Computed values

A neutral Br monovacancy in TlNbOBr4 (space group #5) (site 4c at 0.14 0.49 0.34, Br-rich) was studied in r²SCAN+rVV10, where its unrelaxed formation energy equals 2.73 eV. A (116) slab of BaCu2Sb2 (space group #139) (top layer CuSb2, then Ba3Cu4Sb2) was studied in r2SCAN, where its outer atoms move out from slab middle (Cu) equals -0.49 Å and its outer atoms move out from slab middle (Sb) equals 0.07 Å. Within r²SCAN with HSE06 band edges, a Ca monovacancy in CaY2S4 (space group #62) (in the growth that favours it most) (remark: further charges may be stable) is found to have a formation energy with Fermi level in mid gap of 1.18 eV. Within r2SCAN, a neutral Rh monovacancy in BaRh2Ge2 (space group #139) (Rh-rich) is found to have a defect formation energy of 1.85 eV. Se vacancy in Rb2Se2 (space group P-62m) (site 2e at 0 0 0.3, in the growth that favours it most) was studied in r²SCAN+rVV10 with HSE06 band edges, where its formation energy with Fermi level at valence band top (charge 0) equals 0.30 eV. Within r²SCAN+rVV10 with HSE06 band edges, a F substitutional on S in bulk Janus 3R-molybdenum sulfoselenide (in the growth that favours it most) is found to have a formation energy with Fermi level in mid gap of 1.41 eV. Within r2SCAN, a (10-1) slab of BaSr5O6 (space group #12) (top layer BaSr5O6, then BaSr5O6, from the bulk band edges) is found to have an ionization energy of 3.80 eV. M'-type yttrium orthotantalate was studied in r2SCAN, where its energy above hull equals 0.0 meV/atom, its cohesive energy equals 7.47 eV/atom, its density equals 7.53 g/cm³ and its formation energy with spin-orbit coupling equals -3.561 eV/atom. In the lab, it shows a formation enthalpy of -2067 kJ/mol (M' monoclinic, powder, 298 K, oxide melt solution calorimetry with literature oxide enthalpies). In the lab, YTaO4 (M' monoclinic, P2/c) shows a density of 7.55 g/cm³ (lightly doped phosphor). A neutral Ga monovacancy in Zr2Ga (space group #140) (Ga-rich) was studied in r2SCAN, where its unrelaxed formation energy equals 2.72 eV and its change of net moment equals 0.0 μB. The (100) surface of Ba2Cr3As2O2 (space group I4/mmm) (ending in Ba2Cr3As2O2 over Ba2Cr3As2O2) was studied in r2SCAN, where its work function equals 3.18 eV. Within r²SCAN+rVV10 with HSE06 band edges, Bi on the In site in BiInS3 (space group #11) (in the growth that favours it most) (remark: further charges may be stable) is found to have a formation energy with Fermi level in mid gap of 0.19 eV. A (110) slab of Nb5Bi (space group #65) (top layer a half-occupied layer of Bi, then Nb) was studied in r2SCAN, where its tensile surface stress averaged over directions equals 3.4 N/m.